TiVCN (space group P4/mmm); WC; electronic density of states near the Fermi level (within about 0.2 eV): 0.525 states/eV per atom; Fermi velocity averaged over the Fermi surface: 4.774 10⁵ m/s
TaNb6N7 (space group P-6m2, #187), (0001)-plane biaxial strain: +1.2%; MACE-MPA-0 (machine-learned potential); E_strain: 7.529 meV atom⁻¹; half-trace of the in-plane stress tensor (compression negative): 9.084 GPa
Ni3Ag2Cu (space group P3m1, #156); EAM (force field); bulk modulus B: 117 GPa
Ca3GeSe4 (space group Pmmm, #47); MACE-MPA-0 (machine-learned potential) (remark: without LO-TO splitting); highest optical phonon frequency at Γ: 220 cm⁻¹
Ba2ZrTiO6 (space group P4mm, #99); DFT-PBEsol; V/N: 14 Å³/atom
Zn3SSe2 (space group Cmc21, #36), (100)-plane biaxial strain: -1.5%; DFT-r2SCAN; V/N: 21 Å³/atom
MgGeN2 (space group P3m1); HSE06+D3(BJ); computed minimum vertical band gap: 1.450 eV [observed: MgGeN2 (Pna21): band gap 4.28 eV (film, optical transmittance)]
GaAs (space group P63/mmc, #194), under 8 GPa; DFT-PBEsol; cell parameter a: 3.591 Å; unit-cell edge length c: 6.232 Å; ρ_calc: 6.904 g/cm3; mean NN distance: 2.593 Å; shortest bond length from As to its first coordination sphere: 2.593 Å; first-shell As bond distance (max.): 2.593 Å [observed: GaAs (zincblende, F-43m) at ambient pressure: density 5.31 g/cm³ (300 K)]
Au7Zn (space group P2/m, #10), -1.5% axial strain in the [010] direction; DFT-PBEsol; V/N: 17 Å³/atom
ordered Ge0.25Sn0.75O2 (space group Pmmm, #47); DFT-PBE; m_e*: 0.17 mₑ
Be3ZnO4 (space group Amm2, #38), +0.75% axial strain in the [010] direction; MACE-MPA-0 (machine-learned potential); frequency of the lowest Γ-point optical mode (negative values denote imaginary frequencies): 108.5 cm⁻¹
Fe2H3P3O9 (space group P63/m, #176); r2SCAN+rVV10 (remark: not the ground state); magnetization M: 0.6 μB/atom
MnFeC2O6 (space group R-3); DFT-PBE; E_form: -1.3 eV per atom
Hg2MgSTe2 (space group Imm2, #44), +2% axial strain in the [100] direction; DFT-PBEsol; frequency of the lowest Γ-point optical mode (negative values denote imaginary frequencies): 15.53 cm⁻¹
LiPt2Sn (space group Fm-3m, #225); DFT (LDA); electronic density of states near the Fermi level (within about 0.2 eV): 0.431 states/eV per atom; Fermi velocity averaged over the Fermi surface: 8.010 10⁵ m/s
BiSbO4 (space group P-4m2, #115); PET-OMAD-S (machine-learned potential); V/N: 13 Å³/atom [observed: BiSbO4 (C2/c): volume 12.86 Å³/atom (293 K, diffraction)]
Li2AgAl3O6 (space group C2/m), -0.8% biaxial strain in the (001) plane; DFT-PBE; first-shell Al bond distance (max.): 2.022 Å; lattice strain perpendicular to the (001) planes: 0.723 %
ordered Hf0.75Ti0.25Se2, two-dimensional structure, +0.5% in-plane uniaxial strain perpendicular to the shortest lattice vector; rev-vdW-DF2; E_strain: 0.194 meV atom⁻¹; uniaxial stress (tension positive): 0.341 N/m
CuInIr4O8 (space group F-43m, #216); MACE-MPA-0 (machine-learned potential); longitudinal sound speed in the polycrystalline material: 3.812 km s⁻¹; polycrystalline shear wave velocity: 1.094 km s⁻¹; θ_D from elastic constants: 160.5 K
willemite-II Si3N4, +1.6% axial strain in the [001] direction; GFN1-xTB (tight binding) (remark: doubtful); directionally averaged hole effective mass (harmonic mean): 2.429 mₑ
Hf3Se5Te, two-dimensional structure, biaxial in-plane strain ε = +1.2%; MACE-MPA-0 (machine-learned potential); E_strain: 2.617 meV atom⁻¹; mean in-plane stress (σ_xx + σ_yy)/2 (negative in compression): 0.807 N/m
Cs2AuGaI6 (space group P4/mmm, #123); DFT-PBEsol (remark: doubtful: it includes the strain energy of another functional's geometry); E_form: -1.1 eV per atom
GaB5N3P3 (space group P-6m2, #187); DFT (LDA); m_e*: 0.32 mₑ
Ge3Si7 (space group Cm), +1.2% uniaxial strain along [100]; GFN1-xTB (tight binding); directionally averaged hole effective mass (harmonic mean): 0.238 mₑ; E_strain: 1.183 meV atom⁻¹; tension-positive uniaxial stress: 1.399 GPa